DFT results

* ZrTeSeCl2 (Cm): r2SCAN+D3(BJ) mass density 4.558 g/cc, mean nearest-neighbor separation 2.538 Å, cell length a 6.567 Å, cell parameter along the b axis 12.49 Å, c lattice constant 7.076 Å, ∠(a, c) of the conventional cell 112.2 degrees
* CaSnPb3S5 (Imm2): hybrid DFT (HSE06) mass density 6.094 g/cc, mean nearest-neighbor separation 2.901 Å, cell length a 4.160 Å, cell parameter along the b axis 5.894 Å, c lattice constant 20.91 Å, mean bond length at the Pb site for 6-fold coordination 2.970 Å
* tetragonal BaZrN$_{2}$ (#129): DFT (r2SCAN) mass density 5.832 g/cc, mean nearest-neighbor separation 2.236 Å, cell length a 4.170 Å, c lattice constant 8.402 Å, average Zr-site bond length (5 nearest neighbors) 2.167 Å; vs observed: a = 4.161, c = 8.392 Å (powder, diffraction)
* hexagonal ZnO (#176): DFT (r2SCAN) mass density 4.749 g/cc, mean nearest-neighbor separation 1.899 Å, cell length a 7.712 Å, c lattice constant 3.315 Å, average Zn-site bond length (4 nearest neighbors) 1.978 Å; vs observed: ZnO (P63mc): density = 5.6 g/cm³ (pigment)
* monoclinic ScAsSe$_{3}$ (#11): DFT (PBEsol) mass density 4.982 g/cc, mean nearest-neighbor separation 2.622 Å, cell length a 6.685 Å, cell parameter along the b axis 3.781 Å, c lattice constant 9.644 Å, ∠(a, c) of the conventional cell 102.7 degrees
* Ba2Cd2As2O (I4/mmm): DFT (PBEsol) mass density 6.313 g/cc, mean nearest-neighbor separation 2.597 Å, cell length a 4.629 Å, c lattice constant 16.33 Å, average Cd-site bond length (2 nearest neighbors) 2.315 Å
* In4Al2NAs5 (Pm): DFT (r2SCAN) mass density 5.186 g/cc, mean nearest-neighbor separation 2.400 Å, cell length a 7.070 Å, cell parameter along the b axis 4.082 Å, c lattice constant 10.01 Å, ∠(a, c) of the conventional cell 90.36 degrees
* Ti3S4Te2 (P3m1): r2SCAN+D3(BJ) mass density 4.481 g/cc, mean nearest-neighbor separation 2.491 Å, cell length a 3.515 Å, c lattice constant 18.26 Å, mean first-shell distance at the Ti site 2.415 Å
* tetragonal W$_{2}$NbB$_{2}$ (#127): DFT (r2SCAN) mass density 13.52 g/cc, mean nearest-neighbor separation 2.219 Å, cell length a 6.103 Å, c lattice constant 3.181 Å, average Nb-site bond length (4 nearest neighbors) 2.465 Å
* monoclinic ordered In$_{0.5}$Ga$_{0.5}$Se (#15): DFT (PBEsol) mass density 5.772 g/cc, mean nearest-neighbor separation 2.613 Å, cell length a 10.10 Å, cell parameter along the b axis 7.932 Å, c lattice constant 6.271 Å, ∠(a, c) of the conventional cell 128.4 degrees
* orthorhombic GeTiO$_{4}$ (#65): DFT (r2SCAN) mass density 5.143 g/cc, mean nearest-neighbor separation 1.909 Å, cell length a 6.389 Å, cell parameter along the b axis 6.425 Å, c lattice constant 2.902 Å, average Ti-site bond length (6 nearest neighbors) 1.953 Å
* trigonal CaInFeF$_{6}$ (#156): hybrid DFT (HSE06) mass density 3.962 g/cc, mean nearest-neighbor separation 2.037 Å, cell length a 5.772 Å, c lattice constant 4.717 Å
* tetragonal YCo$_{2}$SiSb (#107): DFT (r2SCAN) mass density 7.029 g/cc, mean nearest-neighbor separation 2.453 Å, cell length a 4.078 Å, c lattice constant 10.13 Å, average Sb-site bond length (5 nearest neighbors) 2.521 Å
* beta-LiAl, biaxially strained by +0.75% in the (110) plane: DFT (r2SCAN) mass density 1.744 g/cc, mean nearest-neighbor separation 2.748 Å, minimum first-shell distance around Al 2.749 Å, longest Al–neighbour distance in the first coordination sphere 2.768 Å, ε$_{zz}$ (z normal to the (110) plane) -0.217 %; vs observed: unstrained LiAl (δ, cubic, Fd-3m): density = 1.725 g/cm³
* orthorhombic Pb$_{2}$MgSnS$_{4}$ (#25): DFT (r2SCAN) mass density 5.925 g/cc, mean nearest-neighbor separation 2.784 Å, cell length a 4.012 Å, cell parameter along the b axis 5.814 Å, c lattice constant 8.238 Å, average Mg-site bond length (6 nearest neighbors) 2.761 Å
* MoB3 (C2/m): DFT (r2SCAN) mass density 6.260 g/cc, mean nearest-neighbor separation 1.882 Å, cell length a 7.904 Å, cell parameter along the b axis 3.013 Å, c lattice constant 6.036 Å, ∠(a, c) of the conventional cell 108.6 degrees